When Al2LaLuO6 (space group No. 146) is calculated with DFT (PBE), the shear sound speed (polycrystalline) is 3.814 km/s and the elastic-constant Debye temperature TD is 570.1 K.
We ran DFT (PBE) on AlGe3Ru4 (space group No. 229) and found that its shear sound speed (polycrystalline) is 2.826 km/s and its elastic-constant Debye temperature TD is 393.8 K.
When Al2GaInSe6 (space group No. 1) is calculated with DFT (PBEsol), the shear sound speed (polycrystalline) is 2.000 km/s and the elastic-constant Debye temperature TD is 224.2 K.
In experiments on TaNb (alloy, Im-3m), the Debye temperature is 239 K (calorimetric, T³ term of normal-state heat capacity). When TaNb (space group Pm-3m) is calculated with DFT (PBE), the shear sound speed (polycrystalline) is 1.998 km/s and the elastic-constant Debye temperature TD is 255.2 K.
When Cd2Cs3F9Pb (space group No. 164) is calculated with PET-MAD-S 1.6+D3(BJ) (machine-learned potential), the shear sound speed (polycrystalline) is 2.010 km/s and the elastic-constant Debye temperature TD is 250.9 K.
We ran SevenNet-l3i5 (machine-learned potential) on MgZnF4 (space group I41md) and found that its shear sound speed (polycrystalline) is 3.245 km/s and its elastic-constant Debye temperature TD is 475.1 K.
We ran DFT (PBE) on ordered Sn0.125Si0.875 (space group No. 215) and found that its shear sound speed (polycrystalline) is 4.256 km/s and its elastic-constant Debye temperature TD is 499.8 K.
We ran SevenNet-l3i5 (machine-learned potential) on YTi3O6 (space group R3) and found that its shear sound speed (polycrystalline) is 3.101 km/s and its elastic-constant Debye temperature TD is 460.9 K.